Calculated properties

Task: estimate the r²SCAN result for the neutral Vac_Nb defect (next to 4 Cr and 4 Nb) in CrNb3 [Fm-3m, no. 225] (32-atom cell, Nb-rich growth conditions).
Answer: defect formation energy 3.09 eV

Task: estimate the r²SCAN result for Cs substituting for K in K2CdO2 [Pbcn] (1 in 16).
Answer: a-axis lattice constant 10.07 Å, unit cell dimension b 6.198 Å, lattice constant c 6.205 Å, average distance from the impurity site to the 4 nearest atoms 2.900 Å and change in average atomic volume 1.503 %

Task: estimate the r2SCAN+D3(BJ) result for the S_Se defect (site 3 of 8) in PtSe8SnZr2 [P3m1, no. 156] (1-in-32 replacement).
Answer: a-axis lattice constant 3.770 Å, lattice constant c 23.92 Å, average distance from the impurity site to the 3 nearest atoms 2.563 Å and change in average atomic volume -0.275 %

Q: What does r²SCAN give for Ba2AuCu3As4 [C222]?
A: The a-axis lattice constant is 6.348 Å, the unit cell dimension b is 19.09 Å and the lattice constant c is 10.25 Å.

Task: estimate the LDA result for the (100) surface of YTiIr2Al [I-4m2] (8.0 Å film).
Answer: vacuum work function 3.55 eV

Q: What does GGA-PBEsol give for Mn3Si [R-3m]?
A: The atomic volume is 11.1 Å3/atom.
In experiments on Mn3Si (Fm-3m), the volume is 11.67 Å³/atom (diffraction).

Q: What does r²SCAN give for the (110) face of Au2IrMg3 [P4/mmm, no. 123] (13.4 Å thin film)?
A: The vacuum work function is 4.19 eV.

Q: What does r2SCAN+D3(BJ) give for NaHf2VF11 [C2/m]?
A: The largest local magnetic moment (spin contribution) is 2.418 μB.

Q: What does r2SCAN+SOC give for Ag substituting for Au in BaAuZn2Ge [I4mm] (1 in 5)?
A: The N(E) within ~0.4 eV of EF is 0.359 states/eV per atom.

Task: estimate the optB88-vdW result for a neutral V vacancy (site 1 of 7) in V13Pd3 [Amm2] (32-atom cell).
Answer: N(E) within ~0.4 eV of EF 1.134 states/eV per atom

Q: What does PET-OMAD-S+D3(BJ) (machine-learned potential) give for SSb2SeTe2 [P-1, no. 2]?
A: The θD from the mean sound velocity is 168.2 K.

Q: What does HSE06 give for Pt3SeTe2 [R32, no. 155] (remark: doubtful: it includes the strain energy of another functional's geometry)?
A: The formation energy referenced to the P63/mmc phases of PtTe and PtSe is 0.885 meV per atom.

Q: What does HSEsol+SOC give for the neutral Te_Ti defect in a sheet of GeTe4Ti (periodic cell with 36 atoms) (remark: doubtful)?
A: The E_vac − E_VBM is 4.81 eV.

Task: estimate the MACE-MPA-0+D3(BJ) (machine-learned potential) result for As substituting for S in MgHgS2 [I-42d] (1 in 16).
Answer: substitutional energy 2.04 eV

Task: estimate the GGA-PBEsol result for Au5BiS4 [P-1, no. 2].
Answer: lowest Γ-point phonon frequency excluding acoustic modes (imaginary reported as negative) 13.86 cm^-1

Task: estimate the r²SCAN result for the Hg_Zn defect in InPt2SrZn [I-4m2, no. 119] (1-in-5 replacement).
Answer: N(E) within ~0.4 eV of EF 0.414 states/eV per atom

Task: estimate the GGA-PBEsol result for a neutral H interstitial in Ba2Sr2Pd [P4/mmm] (30-atom cell).
Answer: N(E) within ~0.4 eV of EF 0.798 states/eV per atom

Task: estimate the r²SCAN result for a (100) thin film of Rh8Ru (roughly 8 Å in thickness, a {110} face of the cubic parent, outermost rhodium substituted with cobalt).
Answer: total magnetic moment per atom 0.91 μB/atom

Task: estimate the r2SCAN+D3(BJ)-ATM result for the Ti_Ag defect in AgCNO [Cmcm, no. 63] (Ti doping level: 8.33%) (remark: doubtful: the moment doesn't fit the electron count, so bands are partly filled on this k-mesh).
Answer: net spin magnetization integrated over the cell 1.536 μB and largest local magnetic moment (spin contribution) 1.191 μB

Q: What does PBEsol+D3 give for CuPS [Pnma, no. 62]?
A: The N(E) within ~0.4 eV of EF is 0.109 states/eV per atom.

Task: estimate the HSE06 result for Ag4GeHg2Se4SiTe4 [C2, no. 5].
Answer: E_f -0.27 eV/atom

Task: estimate the LDA result for a neutral S vacancy (next to 1 Mo and 2 V) in a sheet of MoVS4 (36-atom cell, from the pure elements) (remark: doubtful: it includes the strain energy of another functional's geometry).
Answer: defect formation energy 2.20 eV

Task: estimate the r²SCAN result for the (100) face of AgRhTe4 [P2/m, no. 10] (20.5 Å thin film).
Answer: surface energy γ 0.29 J/m²

Task: estimate the LDA result for the (010) face of NiYb [Pnma, no. 62] (7.8 Å thin film) (remark: doubtful: it includes the strain energy of another functional's geometry).
Answer: surface energy γ 1.39 J/m²